Simulation summary

crystal, symmetry, theory, result, experimental value
Pb3Ge13, #156, PET-OMat-S (machine-learned potential), elastic constant C44 22.57 GPa, -
ZrPtGe, #216, LDA, elastic constant C44 81.25 GPa; Poisson's ratio ν_H in the Hill approximation 0.325; polycrystalline longitudinal sound velocity 4.939 km s⁻¹; transverse sound velocity v_t of the polycrystalline aggregate 2.517 km s⁻¹; θ_D from elastic constants 315.7 K, -
NaLaAsI, #123, PET-OMat-S (machine-learned potential), elastic constant C44 12.75 GPa; Poisson's ratio ν_H in the Hill approximation 0.266; polycrystalline longitudinal sound velocity 3.740 km s⁻¹; transverse sound velocity v_t of the polycrystalline aggregate 2.111 km s⁻¹; θ_D from elastic constants 220.9 K, -
IrCo2Al, P4/mmm, PET-OMat-S (machine-learned potential), elastic constant C44 170.7 GPa; Poisson's ratio ν_H in the Hill approximation 0.275; polycrystalline longitudinal sound velocity 5.346 km s⁻¹; transverse sound velocity v_t of the polycrystalline aggregate 2.980 km s⁻¹; θ_D from elastic constants 428.9 K, -
TaNbN2, #187, PET-OMAD-S (machine-learned potential), elastic constant C44 200.1 GPa; Poisson's ratio ν_H in the Hill approximation 0.255; polycrystalline longitudinal sound velocity 6.730 km s⁻¹; transverse sound velocity v_t of the polycrystalline aggregate 3.859 km s⁻¹; θ_D from elastic constants 583.9 K, -
fcc platinum, -, GGA-PBE, elastic constant C44 64.87 GPa; Poisson's ratio ν_H in the Hill approximation 0.397; polycrystalline longitudinal sound velocity 3.922 km s⁻¹; transverse sound velocity v_t of the polycrystalline aggregate 1.623 km s⁻¹; θ_D from elastic constants 218.7 K, "C44 = 76.5 GPa (fcc), Poisson's ratio = 0.39 (298 K), longitudinal speed of sound = 4.075 km/s (298 K), transverse speed of sound = 1730 m/s (293 K), Debye temperature = 225 K (fcc, 298 K)"
TaSi5C6, #146, PET-OMAD-S (machine-learned potential), elastic constant C44 119.2 GPa; Poisson's ratio ν_H in the Hill approximation 0.240; polycrystalline longitudinal sound velocity 8.663 km s⁻¹; transverse sound velocity v_t of the polycrystalline aggregate 5.065 km s⁻¹; θ_D from elastic constants 752.0 K, -
TaNbP2, #174, PET-OMat-S (machine-learned potential), elastic constant C44 65.41 GPa; Poisson's ratio ν_H in the Hill approximation 0.409, -